{"formula": "LiC", "sg": "Immm", "xc": "HSE06", "volume [Å³ per atom]": 11.6, "measured": "volume 11.99 Å³/atom (diffraction)"}
{"formula": "TiV₂Ga₄", "sg": "I4/mmm", "xc": "r2SCAN", "formation energy [eV per atom]": -0.37}